GGA-PBE predicts that cubic ordered Ga$_{0.5}$Al$_{0.5}$Ni (Fm$\bar{3}$m, no. 225) has a lattice constant a of 5.811 Å.
EAM (force field) gives Ta3Co2WMo3 (R3) a bulk modulus of 189 GPa.
r²SCAN predicts that monoclinic MnFe$_2$Pd$_3$Ni$_6$ (Pm, no. 6) has a magnetic moment of 1.29 μB/atom.
LDA predicts that tetragonal LiAg$_3$(100) surface (I4/mmm, no. 139) (3.9 Å thick) has a surface energy of 1.14 J/m2.
GGA-PBEsol predicts that Ba substituting for K in Rb2KFeF6 (Fm-3m) (1 in 4) has a lattice constant a of 8.923 Å, a mean distance from the doped site to its 6 nearest neighbours of 2.482 Å and a change in volume per atom of 2.397 %.
rev-vdW-DF2 gives orthorhombic ordered NiSi$_{0.5}$Ge$_{0.5}$(010) surface (Pmc2$_1$, no. 26) (11.3 Å thick) a density of states within about 0.2 eV of the Fermi level of 0.484 states/eV per atom.
Experimentally, undoped Si3N4 (P31c) has an optical gap of 5.6 eV (powder, diffuse reflectance edge). HSE06@PBE gives a Sb substitutional on Si (site 2 of 2) in α-silicon nitride (P31c, no. 159) (1 of 12 replaced) a theoretical widest gap near the Fermi level of 2.018 eV, a theoretical gap between filled and empty levels of 1.121 eV, a net spin moment of the cell of 1 μB and a largest spin moment on one atom of 0.201 μB.
GGA-PBE predicts that scheelite-type lutetium orthovanadate(001) surface (I4$_1$/a, no. 88) (8.2 Å thick) has an electron affinity of 4.82 eV.